{"formula": "AlCoRuZr", "sg": "F-43m, No. 216", "xc": "HSE", "softest optical mode frequency at q = 0 (negative if unstable) [1/cm]": 240.1}
{"formula": "Co3Fe3Si3Ta2Ti", "sg": "Imm2, No. 44", "xc": "TM", "density of states N(E) averaged over approximately E_F ± 0.4 eV [states/eV per atom]": 0.366, "degree of spin polarisation around E_F [%]": 93.25, "largest atomic spin magnetic moment [μB]": 0.969}
{"formula": "Cu2Mo", "sg": "I4/mmm, No. 139", "case": "in the NbCu2 lattice", "xc": "r²SCAN", "ρ_0λ within the basal plane [10⁻¹⁶ Ω m²]": 6.131, "c-axis resistivity–mean free path product [10⁻¹⁶ Ω m²]": 12.80}
{"formula": "CdKSb", "sg": "P4/nmm, No. 129", "xc": "LDA", "computed band gap [eV]": 0.0}
{"formula": "Tl3GaP4", "sg": "Pm", "xc": "SevenNet-0 (machine-learned potential)", "E_f [eV per atom]": 0.1}
{"formula": "AlInO3", "sg": "R3m, No. 160", "case": "biaxial ε_∥ = -1.2%, (11-20) plane", "xc": "HSE", "computed band gap [eV]": 4.0}
{"formula": "Al2B3As3Sb2", "sg": "Imm2", "xc": "MACE-MPA-0 (machine-learned potential)", "remark": "doubtful: it relaxed to a cell whose proportions differ from the given one's by over 8%", "Voigt–Reuss–Hill shear modulus [GPa]": 32.44, "Young's modulus (Voigt–Reuss–Hill average) [GPa]": 86.45, "Poisson's ratio ν_H in the Hill approximation": 0.332, "Vickers hardness (empirical model) [GPa]": 4.899, "aggregate compressional wave velocity V_P [km s⁻¹]": 5.155, "shear sound speed (polycrystalline) [km s⁻¹]": 2.583}
{"formula": "NbW", "sg": "Pmm2, No. 25", "xc": "r²SCAN", "volume [Å3/atom]": 17}
{"formula": "NaS2Y", "sg": "R-3m, No. 166", "xc": "LDA", "volume [Å3/atom]": 21, "experiment": "volume = 22.49 Å³/atom (302 K, diffraction)"}
{"formula": "BaIPtSr", "sg": "P2_1/m, No. 11", "xc": "GGA-PBEsol", "remark": "without LO-TO splitting", "maximum zone-center phonon frequency (no LO-TO splitting) [1/cm]": 133}
{"formula": "AsCsZn", "sg": "P6_3/mmc, No. 194", "xc": "MS2", "computed minimum vertical band gap [eV]": 0.612}
{"formula": "Hf4N4OS", "sg": "Cmmm, No. 65", "xc": "HSE", "remark": "doubtful", "electron band mass [mₑ]": 0.34}
{"formula": "Br3KRb2", "sg": "P-3m1, No. 164", "xc": "PET-MAD-S 1.6 (machine-learned potential)", "E_f [eV per atom]": -2.1}
{"formula": "C3GeSi3Sn3", "sg": "Cm, No. 8", "xc": "HSE", "volume [Å3/atom]": 17}
{"formula": "La2NiZn", "sg": "Amm2, No. 38", "case": "under 4.5 GPa", "xc": "r²SCAN", "volume [Å3/atom]": 23}
{"formula": "CoNiPt2", "sg": "P4/mmm, No. 123", "xc": "MACE-MPA-0 (machine-learned potential)", "softest optical mode frequency at q = 0 (negative if unstable) [1/cm]": 97.50}
{"formula": "CaO2V", "sg": "R-3m, No. 166", "xc": "CHGNet 0.3.0 (machine-learned potential)", "remark": "not the ground state", "elastic modulus C44 [GPa]": 57.63, "Poisson's ratio ν_H in the Hill approximation": 0.289, "aggregate compressional wave velocity V_P [km s⁻¹]": 6.674, "shear sound speed (polycrystalline) [km s⁻¹]": 3.634, "Debye temperature Θ_D from the average sound velocity [K]": 520.8}
{"formula": "SiZr2", "sg": "I4/mcm, No. 140", "xc": "HSE", "volume [Å3/atom]": 19, "experiment": "volume = 19.29 Å³/atom (diffraction)"}
{"formula": "CrNi2", "sg": "Cmcm", "case": "on the lattice of WNi2", "xc": "HSE", "density of states N(E) averaged over approximately E_F ± 0.2 eV [states/eV per atom]": 0.536}
{"formula": "Cl2CsF2In", "sg": "P4/mmm, No. 123", "xc": "HSE", "E_f [eV per atom]": -2.2}
{"formula": "Au3Pd2", "sg": "Immm, No. 71", "xc": "EAM (force field)", "Voigt–Reuss–Hill shear modulus [GPa]": 35.19, "Young's modulus (Voigt–Reuss–Hill average) [GPa]": 98.92, "Poisson's ratio ν_H in the Hill approximation": 0.406, "aggregate compressional wave velocity V_P [km s⁻¹]": 3.653, "shear sound speed (polycrystalline) [km s⁻¹]": 1.455, "Debye temperature Θ_D from the average sound velocity [K]": 194.5}
{"formula": "AuHfIn", "sg": "F-43m, No. 216", "case": "biaxial ε_∥ = +2%, (001) plane", "xc": "MS0", "E(ε) − E(0) [meV/atom]": 10.09, "mean in-plane stress σ_∥ (positive = tensile) [GPa]": 3.722}
{"formula": "Ru2Sc3Tl", "sg": "P4/mmm, No. 123", "xc": "r²SCAN", "density of states N(E) averaged over approximately E_F ± 0.4 eV [states/eV per atom]": 0.424}
{"formula": "2H-GaP", "xc": "GGA-PBEsol", "volume [Å3/atom]": 20, "experiment": "GaP (F-43m): volume = 20.24 Å³/atom (diffraction)"}
{"formula": "Al3InN4", "sg": "R3m, No. 160", "xc": "CHGNet 0.3.0 (machine-learned potential)", "volume [Å3/atom]": 12}
{"formula": "A15 AuV3", "sg": "Pm-3n, No. 223", "case": "biaxial ε_∥ = -1.6%, (110) plane", "xc": "HSE", "computed band gap [eV]": 0.0, "experiment": "unstrained AuV3 (A15, Pm-3n): band gap = 0 eV (a metal, no gap)"}
{"formula": "AsIn6N4P", "sg": "P3m1, No. 156", "xc": "GGA-PBEsol", "compression modulus [GPa]": 95}
{"formula": "Ba2GdO6Sb", "sg": "Fm-3m, No. 225", "xc": "HSE", "magnetization M [Bohr magnetons per atom]": 0.7}
{"formula": "BaCaSSe", "sg": "P1, No. 1", "xc": "r²SCAN", "E_f [eV per atom]": -2.4}
{"formula": "Ag3CaZn2", "sg": "P6/mmm, No. 191", "xc": "GGA-PBEsol", "E_f [eV per atom]": -0.2}
{"formula": "Ca2SeTe", "sg": "P4/mmm, No. 123", "xc": "vdW-DF2", "E_f [eV per atom]": -1.9}
{"formula": "As2Co2TiV", "sg": "P-4m2, No. 115", "xc": "r2SCAN+rVV10", "volume [Å3/atom]": 14}